DFT results

Pb4CdTeSe4 (space group I4/m, #87) by LDA -> calculated band gap Eg 0.3 eV
Pb2SnI6 (space group R-3m, #166) by vdW-DF3-opt1 -> enthalpy of formation -0.9 eV atom⁻¹
Zn3S2Se (space group P-4m2) by PBEsol (remark: without LO-TO splitting) -> highest-frequency Γ mode without LO–TO splitting 325 1/cm
stannite Cu2CdSnSe4, -2.4% equibiaxial strain in (100) by r²SCAN -> volume per atom 24 Å³ per atom [measured: unstrained Cu2CdSnSe4 (I-42m): volume = 24.26 Å³/atom (diffraction)]
MgPtCuGa (space group F-43m, #216) by r²SCAN -> frequency of the lowest Γ-point optical mode (negative values denote imaginary frequencies) 94.64 1/cm
BaSrLaTaO6 (space group Cm, #8) by optB88-vdW -> volume per atom 16 Å³ per atom
TiNb2Ta2N5 (space group P3m1) by LDA -> average DOS within approximately ±0.2 eV of the Fermi level 0.300 states/eV per atom
AlB2N3 (space group P3m1, #156) by r²SCAN -> frequency of the lowest Γ-point optical mode (negative values denote imaginary frequencies) 246.4 1/cm, average lattice thermal conductivity at room temperature 103.8 W/(m K), κph(300 K) perpendicular to the c axis 113.6 W/(m K), c-axis component of the lattice thermal conductivity tensor at room temperature 84.22 W/(m K), isotropic average of the lattice thermal conductivity tensor at room temperature in the absence of isotopic disorder 110.2 W/(m K)
Ti3N4 (space group C2/m) by optB86b-vdW (remark: doubtful: it includes the strain energy of another functional's geometry) -> enthalpy of formation -1.6 eV atom⁻¹
ScCd2 (space group P6/mmm, #191), at the lattice parameters of ScZn2 by HSE06 -> frequency of the lowest Γ-point optical mode (negative values denote imaginary frequencies) 26.43 1/cm
YZn3 (space group Pm-3m, #221) by PBEsol -> enthalpy of formation -0.2 eV atom⁻¹ [measured: YZn3 (Pnma): formation enthalpy = -158.2 kJ/mol (powder, 298 K, zinc vapour pressure by dew point)]
KRb3In4Pb2Sn2 (space group I4mm, #107) by HSE06 -> volume per atom 36 Å³ per atom